DFT results

- lanthanum(III) bromide in #176, constrained to the LaCl3 lattice: DFT (PBE) computed E_g (direct) 3.180 eV; vs lab value: LaBr3 (hexagonal, P63/m): band gap = 5.6 eV (single crystal, Ce-doped)
- Mg3Sb2 in P-3m1, at 1 GPa: PBE+D4 (remark: doubtful: the cell isn't fully relaxed) mean atomic volume 26 Å³ per atom; vs lab value: Mg3Sb2 (P-3m1) at ambient pressure: volume = 26.18 Å³/atom (diffraction)
- half-Heusler YNiSb, (001) plane strained biaxially by +1.2%: WC computed E_g (direct) 1.199 eV
- silver(I) nitrate in #167, constrained to the NaNO3 lattice: DFT (LDA) (remark: doubtful) hole effective mass (harmonic mean over directions) 2.055 m_0